Task: estimate the PBE+U result for Eu<sub>4</sub>IrCd (space group F-43m).
Answer: cell volume per atom 32.7 Å3/atom

Q: What does r2SCAN give for ordered W<sub>0.5</sub>Mo<sub>0.5</sub>N (space group Pmm2) (-2% axial strain in the [100] direction)?
A: The largest N–ligand distance in the first coordination shell is 2.241 Å and the mean strain normal to the load axis is 0.447 %.

Q: What does PBE+D3(BJ) give for RbBH<sub>8</sub>O<sub>7</sub> (space group P-1)?
A: The density ρ is 2.136 g/cm³, the ⟨d<sub>NN</sub>⟩ is 1.188 Å, the unit-cell parameter a is 6.829 Å, the b-axis lattice constant is 7.393 Å, the c lattice constant is 7.851 Å and the mean distance between the Rb site and its first-shell neighbors is 2.924 Å.

Q: What does RPBE give for Au<sub>2</sub>CuSn<sub>3</sub> (space group R-3c) (1.5 GPa)?
A: The computed band-gap energy is 0.00 eV.

Q: What does PBE+U give for TlCr<sub>2</sub>CoO<sub>6</sub> (space group C2/m)?
A: The cell volume per atom is 12.3 Å3/atom.

Q: What does LDA give for Li<sub>6</sub>CoAs<sub>2</sub> (space group P-62m) (remark: doubtful: it includes the strain energy of another functional's geometry)?
A: The heat of formation is -0.25 eV per atom.

Q: What does PET-OMat-S (machine-learned potential) give for SbAlPAs (space group Pmn2<sub>1</sub>)?
A: The lowest optical-branch frequency at the BZ center (negative for an imaginary mode) is 47.82 1/cm.

Q: What does LDA give for SnMoSe<sub>4</sub> (space group P2/m)?
A: The cell volume per atom is 22.2 Å3/atom.

Task: estimate the PBEsol result for ordered MgSn<sub>0.5</sub>Si<sub>0.5</sub>O<sub>3</sub> (space group R3) (uniaxial ε_[0001] = +3%, ε<sub>⊥</sub> = 0).
Answer: energy relative to the unstrained structure 6.717 meV atom⁻¹ and uniaxial tensile stress (negative in compression) 7.429 GPa

Task: estimate the r2SCAN result for 3C-GaP (remark: doubtful: it includes the strain energy of another functional's geometry).
Answer: heat of formation -0.49 eV per atom
Experimentally, GaP (F-43m) has a formation enthalpy of -103.2 kJ/mol (298 K, tin solution calorimetry).

Q: What does LDA (VWN) give for ordered ZrS<sub>0.25</sub>Se<sub>1.5</sub>Te<sub>0.25</sub> (space group P3m1)?
A: The computed band-gap energy is 0.00 eV.

Q: What does PBE give for TiNb3Co8 (space group P-4m2) (remark: doubtful: it includes the strain energy of another functional's geometry)?
A: The heat of formation is -0.12 eV per atom.